Simulation summary

We ran DFT-HSE06 on GaAl3P3As in P3m1 and found that its average volume per atom is 21.1 Å^3/atom.
When the point defect Hf_Ti (11-fold site) in MnTiGe in Ima2 (on 1 of 12 sublattice sites) is calculated with DFT-r2SCAN (remark: doubtful), the D(E) averaged from about 0.4 eV below to about 0.4 eV above E_F is 0.414 states/eV per atom, the near-E_F spin polarization is 6.52 %, the total spin moment m_s of the cell is 31.2 μB and the largest atomic spin magnetic moment is 3.508 μB.
When an ultrathin sheet of SbSe₂ in C2/m (2L) is calculated with HSE06+D3, the computed lowest direct band-gap energy E_dir is 1.968 eV.
We ran PET-OMAD-S (machine-learned potential) on the point defect Ca_La in Al₄NiLa₂Ge₂ in I4/mmm (on 1 of 8 sublattice sites) and found that its energy of substitution is 0.35 eV.
When the point defect Pd_Cu (next to 6 Ag and 6 Cu) in Cu₇Ag₂ in R3̄ (on 1 of 28 sublattice sites) is calculated with HSE12s, the D(E) averaged from about 0.4 eV below to about 0.4 eV above E_F is 0.229 states/eV per atom.
We ran DFT-r2SCAN on ThK₄O₄ in C2/m and found that its computed E_g is 1.71 eV.
We ran WC on FeNaGe₂O₆ pyroxene (001) (5.3 Å thick film) (remark: not the ground state) and found that its conduction band minimum below the vacuum level is 5.87 eV.
When Hg₃Cd₂Te₅ (100) in Imm2 (9.2 Å thick film) is calculated with DFT-r2SCAN, the conduction band minimum below the vacuum level is 4.07 eV.
We ran DFT-r2SCAN on a neutral V vacancy in AgTlVF6 in F-43m (36-atom cell) and found that its mean radial displacement of the defect's first coordination shell (positive outward) is 0.318 angstrom and its maximum host-atom displacement is 0.783 angstrom.
We ran MACE-MPA-0 (machine-learned potential) on GaAg₂Y₈ (100) in C2/m (8.4 Å thick film) and found that its surface formation energy is 0.94 J/m^2.
When Ti₄HfC₂N₃ (110) in I4mm (8.6 Å thick film) is calculated with DFT-r2SCAN, the E_vac − E_F is 3.03 eV.
We ran PBEsol+DMFT on NiMgP (100) in P4/nmm (9.4 Å thick film) and found that its computed E_g is 0.00 eV.
When the (100) surface of Tc2P3 in C2/m (10.2 Å film) is calculated with DFT-r2SCAN, the mean nearest-neighbour (NN) spacing is 2.351 angstrom, the vertical distance between the film's topmost and bottommost nuclei is 8.720 angstrom and the minimum nearest-neighbour distance is 2.217 angstrom.
We ran DFT-PBEsol on MgGe₂O₃ in C2/m and found that its conduction-band effective mass is 0.79 m_e.
When In3Ga3P2SbAs3 in P1 is calculated with DFT-r2SCAN, the harmonic average of the effective mass of holes over crystal directions is 0.084 m_e and the energy of mixing ΔE_mix (reference states: In₃Ga₃P₂Sb₄ and In₃Ga₃P₂As₄, both in space group C222) is 8.981 meV per atom.
When GeBiTe₃ in P1̄ is calculated with SOGGA, the D(E) averaged from about 0.4 eV below to about 0.4 eV above E_F is 0.564 states/eV per atom.
We ran DFT-r2SCAN on the point defect Sb_Mo (8-fold site) in a sheet of MoSTe (on 1 of 12 sublattice sites) and found that its total spin moment m_s of the cell is 1 μB and its largest atomic spin magnetic moment is 0.251 μB.
We ran N12-SX on Bi substituting for Si in MnAlSi in I4mm (1 in 16) and found that its computed largest energy gap near the Fermi level is 1.800 eV and its computed energy gap between occupied and unoccupied states is 0.000 eV.
We ran DFT-PBEsol on RbKAsOF₅ in Imm2 and found that its modulus of rigidity (Hill average) is 8.32 GPa, its Young's modulus E in the Hill approximation is 21.83 GPa, its highest phonon frequency at q = 0 for the cell used in the calculation is 850.5 cm-1, its energy of mixing ΔE_mix (reference states: Rb₂AsOF₅ and K₂AsOF₅, both in space group I4mm) is 2.824 meV per atom, its Voigt-Reuss-Hill Poisson ratio ν_VRH is 0.312 and its longitudinal sound speed in the polycrystalline material is 2.968 km s⁻¹.
When the neutral point defect v_Nb in WVNb₂ in P4/mmm (relative to the pure elements, supercell of 32 atoms) is calculated with BEEF-vdW (remark: not the ground state; doubtful: it includes the strain energy of another functional's geometry), the energy of formation is 3.84 eV.
We ran DFT-PBEsol on the point defect Ge_As (site 1 of 2) in Y₈SiAs₄S₃ in R3̄m (on 1 of 8 sublattice sites) and found that its D(E) averaged from about 0.4 eV below to about 0.4 eV above E_F is 0.234 states/eV per atom.
When GaRhZr (101̄0) in P6̄2m (6.2 Å thick film) is calculated with vdW-DF2, the E_vac − E_F is 4.21 eV.
When the neutral point defect In_Pt in In₃Pt₂Y₂ in C2/m (periodic cell with 28 atoms) is calculated with DFT-r2SCAN, the mean radial displacement of the defect's first coordination shell (positive outward) is 0.087 angstrom and the maximum host-atom displacement is 0.175 angstrom.
We ran HISS+SOC on Cs₂GeBr₆ (110) in Fm3̄m (15.1 Å thick film) and found that its computed E_g is 2.56 eV.
We ran DFT (LDA) on Nb₃Ti₅C₄ in Cm and found that its D(E) averaged from about 0.4 eV below to about 0.4 eV above E_F is 0.679 states/eV per atom.
When ScY₄As₅ (100) in I4/m (9.0 Å thick film) is calculated with DFT-HSE06 (remark: doubtful: it includes the strain energy of another functional's geometry), the surface formation energy is 0.99 J/m^2.
When Al₉Ga₁₅Se₁₂P₂S₁₀ in Cm (near configuration) is calculated with r2SCAN+D3(BJ), the computed largest energy gap near the Fermi level is 0.927 eV and the computed energy gap between occupied and unoccupied states is 0.927 eV.
When SnCs₂F₆ in Fm3̄m is calculated with DFT-PBEsol, the cell length a is 9.146 angstrom.
When Ga₃Ru₂La in P6/mmm is calculated with r2SCAN+SOC, the D(E) averaged from about 0.4 eV below to about 0.4 eV above E_F is 0.751 states/eV per atom.
When RhLaGe in P6₃/mmc is calculated with DFT-PBEsol, the enthalpy of formation is -0.86 eV/atom.
When AgSr₄ (010) in Fdd2 (3.8 Å thick film) is calculated with DFT-PBEsol, the surface formation energy is 0.55 J/m^2.
We ran BEEF-vdW on the point defect Ti_Zn in MoZnO₄ in P2/c (on 1 of 4 sublattice sites) (remark: doubtful: the moment doesn't fit the electron count, so bands are partly filled on this k-mesh) and found that its computed largest energy gap near the Fermi level is 2.410 eV and its computed energy gap between occupied and unoccupied states is 0.000 eV. Experimentally, MoZnO4 (P2/c) has an optical gap of 3.17 eV (at an unstated temperature, by optical absorption, on a powder of microcrystals).